Calculated properties

Q: What does MACE-MPA-0 (machine-learned potential) give for Ti3Cr3CN5 (space group P3m1, No. 156)?
A: The enthalpy of formation is -0.98 eV atom⁻¹.

Q: What does MACE-MPA-0 (machine-learned potential) give for Ti3MnPt12 (space group Im-3m, No. 229) (keeping the MnCr3Pt12 lattice)?
A: The polycrystalline longitudinal elastic wave velocity vl is 4.894 km s⁻¹, the polycrystalline shear wave velocity is 2.559 km s⁻¹ and the θD from the mean sound velocity is 344.8 K.

Q: What does AM05 give for Pb3Au2Zn2P4 (space group P-3m1, No. 164)?
A: The density of states within about 0.4 eV of the Fermi energy is 0.205 states/eV per atom.

Q: What does r2SCAN+D3(BJ)-ATM give for C22H14N2 (space group P2_1/c, No. 14) (external pressure of 6 GPa)?
A: The mean atomic volume is 7.5 Å3/atom.
Experiment gives C22H14N2 (P21/c) at ambient pressure a volume of 9.59 Å³/atom (293 K, diffraction).

Q: What does DFT-PBEsol give for SrPtGa2Si (space group I4mm, No. 107)?
A: The mean atomic volume is 19.4 Å3/atom.

Task: estimate the DFT (r2SCAN) result for TiNbCu8 (space group P4/m, No. 83).
Answer: density of states within about 0.2 eV of the Fermi energy 0.562 states/eV per atom

Q: What does r2SCAN+rVV10 give for H2Ca2O3 (space group P-3m1, No. 164) (uniaxially strained by +1.6% along [11-20], zero transverse strain)?
A: The electron effective mass m* is 0.52 m0.

Q: What does DFT (LDA) give for ordered Mg0.5Cd0.5PbO2 (space group Pmm2, No. 25)?
A: The mh* (harmonic average over directions) is 0.820 m0.

Task: estimate the DFT-PBEsol result for Pd5AuBi4 (space group Immm, No. 71) (external pressure of 6 GPa).
Answer: mean atomic volume 19.7 Å3/atom

Task: estimate the DFT-PBEsol result for TiPtS3Se (space group Pm, No. 6).
Answer: computed direct band gap 0.702 eV

Task: estimate the DFT-PBEsol result for MgCdAgInS4 (space group Cm, No. 8).
Answer: computed energy gap 0.38 eV

Task: estimate the CHGNet 0.3.0 (machine-learned potential) result for Ba3FeTa2O9 (space group P-3m1, No. 164).
Answer: compression modulus 130 GPa